First-principles data

[HSE06] hexagonal Y2TiAg6 (P6/mmm): computed band gap = 0.00 eV
[evGW0@r2SCAN] Cs2AgSbCl6 double perovskite (Fm-3m): computed band gap = 2.62 eV
[HSE06+D3] orthorhombic CH2ClI (Pna21): computed band gap = 4.80 eV
[r2SCAN] monoclinic FeCoPdNi (P2/m): computed band gap = 0.00 eV
[r2SCANh] tetragonal Cu2CrSe4 (I-42m), uniaxially strained by +1% along [001]: computed band gap = 0.78 eV
[HSE06] tetragonal Sc5Ag4Cd (P4/mmm): computed band gap = 0.00 eV
[HISS] tetragonal Sr2PtAuGa12 (I4/mmm), +3% (100) biaxial strain, out-of-plane dimension fixed: computed band gap = 0.00 eV
[HSE06] monoclinic Fe3CoMn2 (C2/m), +1.6% biaxial strain parallel to (001): computed band gap = 0.00 eV
[HSE06] cubic InI (indium(I) iodide) (Fm-3m), constrained to the InAt lattice: computed band gap = 2.00 eV
[DD-PBE0] orthorhombic C4H12Si (Pnma), external pressure of 4 GPa: computed band gap = 9.75 eV
[HSE06] monoclinic HfTi3S8 (C2/m): computed band gap = 0.37 eV
[r2SCAN] orthorhombic Cd2Hg3S2Te3 (Imm2), external pressure of 1.5 GPa: computed band gap = 0.00 eV
[SOGGA] Ni8PdAuSn2 (P-1), at 2.5 GPa: computed band gap = 0.00 eV
[PBEsol+DMFT] tetragonal Mn2CuIn3 (P4/mmm): computed band gap = 0.00 eV
[HSE06] monoclinic TiPtAl2 (P21/m): computed band gap = 0.00 eV
[HSE06] FeMn2Pt3 (P3m1) (remark: not the ground state): computed band gap = 0.00 eV
[revTPSS] GeSn11 (P31m): computed band gap = 0.00 eV
[r2SCANh] hexagonal SrFe2O6 (P63/mcm) (remark: not the ground state): computed band gap = 1.87 eV
[r2SCAN] monoclinic In3AlP2Sb2 (Cm): computed band gap = 0.75 eV
[WC] Ba2Sc2S5 (Ima2): computed band gap = 1.40 eV
[DD-r2SCANH] trigonal TlSnSbBr6 (P312), -3.6% (0001) biaxial strain, out-of-plane dimension fixed: computed band gap = 2.92 eV
[HSE03] cubic Rb3VTe4 (I-43m), constrained to the K3VTe4 lattice: computed band gap = 1.27 eV
[LDA] orthorhombic GeH4 (germane) (P212121): computed band gap = 5.27 eV
[LDA] orthorhombic Cu2ZnTiS2Se2 (Fmm2): computed band gap = 0.31 eV
[HSE06] orthorhombic copper cadmium germanium sulfide, +1.6% [001] uniaxial strain, lateral dimensions fixed: computed band gap = 1.72 eV [experiment: unstrained Cu2CdGeS4 (orthorhombic, Pmn21): band gap = 2.05 eV]
[PBEsol] monoclinic HFeOSe (Pm), -1% biaxial strain parallel to (010): computed band gap = 0.00 eV
[rMS-RPBEl] tetragonal TaSbRh6 (P4/mmm), uniaxially strained by -2.4% along [110]: computed band gap = 0.00 eV
[B3PW91] anti-La2O3-type magnesium nitride: computed band gap = 3.20 eV [experiment: Mg3N2 (Ia-3): band gap = 2.8 eV]
[PBEsol+SOC] orthorhombic IrIn2BiO8 (Cmmm), +1.6% biaxial strain parallel to (001): computed band gap = 0.00 eV
[HSE06] rhombohedral Hf2NbMo3 (R-3m), +2% biaxial strain parallel to (0001): computed band gap = 0.00 eV
[HSE06] orthorhombic BeHg3SeTe3 (Amm2), external pressure of 2 GPa: computed band gap = 0.62 eV
[PBEsol+DMFT] tetragonal Fe4IrAl5 (P4/mmm): computed band gap = 0.00 eV